tetradymite Bi2Te2S | r²SCAN+D3 | computed min. direct gap 0.63 eV; vs experimental value: band gap = 0.22 eV (polycrystal, from the Seebeck coefficient against temperature)
AgCrS2 (space group R3m) | r²SCAN+rVV10 | electron band mass 0.72 m0
AlTaO4 (space group P2/c) | G₀W₀@r²SCAN | smallest vertical quasi-particle gap at the G₀W₀ level with an r²SCAN reference 6.24 eV | r2SCAN-based G0W0 direct–fundamental gap difference 0.27 eV
Nb5Co3B10 (space group C2/m), pH: 7 | a Pourbaix diagram (r²SCAN, with tabulated energies of ions and oxides) | Pourbaix decomposition energy at pH 7 and 1.23 V 6.05 eV atom⁻¹ | fraction of non-O, non-H atoms dissolved or released as gas at pH 7 and 1.23 V 56 % | volume ratio of oxygen-containing solid products to the parent phase at pH 7 and 1.23 V 1.8
RbKGe2I6 (space group R3) | HSE06 | computed bandgap 2.07 eV
Zn2SiO4 (space group I-42d) | HSE06 | average volume per atom 11.4 Å3/atom; vs experimental value: Zn2SiO4 (R-3): volume = 12.46 Å³/atom (diffraction)
FrH (space group Pm-3m) | r²SCAN+rVV10 | mass density 6.35 g/cm3 | E_hull (compound itself excluded from the hull) 10 meV/atom
AgSH (space group R3m) | HSE06 | computed bandgap 1.77 eV
Ca5Ru2Ge (space group I4/mcm) | r²SCAN | largest local moment 0.86 μB | saturation magnetisation μ_0M_s 0.15 T | absolute value of the spin polarization at EF 56 % | energy change from FM to the most stable non-FM ordering 8 meV per magnetic atom
Na2SiN2 (space group Ibam) | r²SCAN | clamped-ion dielectric permittivity ε(∞) 3.50 | frequency of the lowest-lying optical mode 61 1/cm | 1/ε∞ − 1/ε_0 0.188
Mg2AlB6 (space group P6/mmm) | isotropic Eliashberg theory in r²SCAN | Tc obtained from the isotropic Eliashberg equations with the r²SCAN functional 2.0 K
LiZr3Fe8 (space group P-4m2) | r²SCAN | magnetization M 1.21 μ_B/atom